Calculated properties

compound; symmetry; case; experimental value; functional; remark; result
tetragonal Mg₂CoPtCu₄; I4/mmm; -; -; HSE06; not the ground state; mean atomic volume 14 A^3/atom
trigonal AsSeCl; P3m1; -; -; LDA; -; calculated minimum direct energy gap 0.978 eV
PdAuIn4; P4/mmm; -; -; r²SCAN+rVV10; -; heat of formation -0.4 eV/atom
2H-SnS₂; -; uniaxially strained by -1% along [1-100]; unstrained SnS2 (P-3m1): smallest direct gap 2.88 eV (optical measurement); LDA; -; calculated minimum direct energy gap 1.731 eV
PtSSe; R-3m; -; -; r²SCAN+D3(BJ); -; mean atomic volume 20 A^3/atom
trigonal Hg₄S₂SeTe; P3m1; -; -; r²SCAN; -; heat of formation -0.2 eV/atom
tetragonal BaTiN₂; P4/nmm; fixed BaHfN₂ cell; -; PBEsol+DMFT; -; "largest persistent d-electron local moment in the paramagnet 0.000 μ_B; largest instantaneous d-shell magnetic moment 1.381 μ_B"
monoclinic Ca₂AlF₈; C2/m; strained +1.5% in shear between [100] and [010]; -; GGA-PBEsol; -; "DOS near EF (about ±0.4 eV) 1.066 states/eV per atom; total energy per atom referenced to zero strain 0.141 meV atom⁻¹; shear stress 0.239 GPa"
Mg3BN3; P4/mmm; +1.6% biaxial strain in the (001) plane, other dimensions held; -; HSE06; -; calculated minimum direct energy gap 1.479 eV
ZrTiCl6; Fm-3m; -; -; GGA-PBEsol; not the ground state; heat of formation -1.7 eV/atom
monoclinic In₆Sb₃Te₂Se; C2/m; -; -; TM; -; mean atomic volume 27 A^3/atom
hexagonal TaZn₅; P-62m; -; -; PET-MAD-S 1.6 (machine-learned potential); without LO-TO splitting; highest optical phonon frequency at Γ 253 cm^-1
CaPtMnSi2; I-4m2; -; -; optPBE-vdW; -; heat of formation -0.7 eV/atom
NaPtPS4; I4/mcm; -; -; r²SCAN+D3(BJ)-ATM; -; conduction-band effective mass 0.51 m_e
Sr2MnSnO6; I4/m; -; -; HSE06; -; mean atomic volume 12 A^3/atom
trigonal In₂AlNSb₂; P3m1; at a pressure of 4 GPa; -; r²SCAN; -; relative volume change -6.050 %
trigonal ZrV₂S₃Se₃; P3m1; -; -; rVV10; -; net spin moment 0.2 μ_B/atom
tetragonal AuLiCu₂; P4/mmm; -; -; GGA-PBEsol; -; room-temperature resistivity 4 uOhm cm
2H-SiC; -; initial structure: wurtzite; SiC (3C, F-43m): formation enthalpy -62.7 kJ/mol, or -0.325 eV/atom (298 K); RPA@r²SCAN; -; heat of formation -0.3 eV/atom
monoclinic SnPbYI₇; Cm; -; -; rev-vdW-DF2; -; conduction-band effective mass 0.34 m_e
trigonal Rh₃Mg₂In; P-3m1; -; -; WC; -; DOS near EF (about ±0.4 eV) 0.521 states/eV per atom
tetragonal CaMgPt₂Al; I-4m2; -; -; r²SCAN; -; mean atomic volume 19 A^3/atom
Ru2RhNiAl4; Pmm2; -; -; GGA-PBEsol; -; heat of formation -0.8 eV/atom
cubic RhNiCuSn; F-43m; fixed RhNiCuGa cell; -; AM05; doubtful; net spin moment 0.0 μ_B/atom